Calculated properties

| Formula | Symmetry | Case | Method | Remark | Result | lab value |
|---|---|---|---|---|---|---|
| CaNd₆Se₈ | No. 225 | - | r²SCAN | - | shear modulus 38 GPa; Young's modulus 96 GPa | - |
| Heusler HoCu₂In | - | - | r²SCAN+rVV10 | - | volume 17.3 Å³/atom | volume = 17.77 Å³/atom (diffraction) |
| YMg2In3 | Cmmm | - | r²SCAN | - | product of λ and the phonons' mean square energy in r2SCAN, with any correction for spin-orbit coupling 74 meV²; logarithmic mean energy of the phonons that couple in r2SCAN, with any correction for spin-orbit coupling 11.8 meV | - |
| lithium arsenide | No. 194 | - | r²SCAN+U+rVV10 | - | shear modulus 33 GPa; Young's modulus 77 GPa | - |
| iron pyroborate | No. 2 | - | Boltzmann equation in r²SCAN+U | - | share of the lattice thermal conductivity that is tunnelling between modes at 300 K by the Boltzmann equation in r2SCAN+U 13.00 %; mean width of the phonons, as a share of their frequency, in r2SCAN+U at 300 K 3.3 % | - |
| Cu₅(SeO₃)₄Cl₂ | No. 14 | - | r²SCAN+U | - | largest atomic moment 0.73 μB; magnetisation 0.00 T; lead of parallel spins over the best other order -15 meV per magnetic atom | - |
| Cu4TiTe4 | P-43m | - | r²SCAN | - | formation energy -0.34 eV/atom | - |
| Cd₃ZnS₄ | No. 31 | - | r²SCAN+rVV10 | - | magnetic moment 0.00 μB/atom | - |
| orthorhombic distrontium germanide | - | - | HSE | - | calculated least direct gap 0.79 eV | - |
| chalcopyrite MgSiAs2 | I-42d | temperature: 300, mass of: Mg, mass: 112.4 | Boltzmann equation in r²SCAN+rVV10, with Mg's mass set to 112.4 | - | share of the lattice thermal conductivity that is tunnelling between modes at 300 K by the Boltzmann equation in r2SCAN, with one element's mass changed 1.05 %; share of the heat-carrying phonons' scattering that is by four-phonon collisions at 300 K by the Boltzmann equation in r2SCAN, with one element's mass changed 8.9 %; free path beyond which half of the heat is carried at 300 K by the Boltzmann equation in r2SCAN, with one element's mass changed 231.5 nm; lattice thermal conductivity along a at 300 K by the Boltzmann equation in r2SCAN, with one element's mass changed 10.42 W/(m K); lattice thermal conductivity along b at 300 K by the Boltzmann equation in r2SCAN, with one element's mass changed 10.42 W/(m K); lattice thermal conductivity along c at 300 K by the Boltzmann equation in r2SCAN, with one element's mass changed 9.34 W/(m K) | - |
| BaFeTeO6 | C2 | - | r²SCAN | without scattering by spins | lattice thermal conductivity along a at 300 K by the Boltzmann equation in r2SCAN 6.33 W/(m K); lattice thermal conductivity along b at 300 K by the Boltzmann equation in r2SCAN 5.79 W/(m K); lattice thermal conductivity along c at 300 K by the Boltzmann equation in r2SCAN 3.96 W/(m K); mean lattice thermal conductivity with one isotope of each element at 300 K by the Boltzmann equation in r2SCAN 5.39 W/(m K); lattice thermal conductivity in its best direction at 300 K by the Boltzmann equation in r2SCAN 6.33 W/(m K) | - |
| Ag₂MgSiTeS₃ | No. 8 | temperature: 300 | GGA-PBEsol | - | lattice thermal conductivity along c at 300 K by the Boltzmann equation in PBEsol 0.56 W/(m K) | - |
| Cd₄ZnS₅ | No. 160 | - | r²SCAN | without LO-TO splitting | highest zone-center phonon 325 cm-1 | - |
| zircon-type gadolinium vanadate | - | - | Boltzmann equation in r²SCAN | without scattering by spins | ratio of the best direction's lattice thermal conductivity to the worst's at 300 K by the Boltzmann equation in r2SCAN 1.24; lattice thermal conductivity in r2SCAN at 300 K in the worst direction 7.51 W/(m K); mean lattice thermal conductivity at 300 K by the Boltzmann equation in r2SCAN 8.11 W/(m K) | thermal conductivity = 10.5 W/(m K) (along c, 295 K, quasi-one-dimensional flash method) |
| lithium aluminum selenide | No. 122 | - | r²SCAN | - | shear modulus 20 GPa; Young's modulus 51 GPa | - |
| rock-salt CdS | Fm-3m | - | r²SCAN | - | magnetic moment 0.00 μB/atom | - |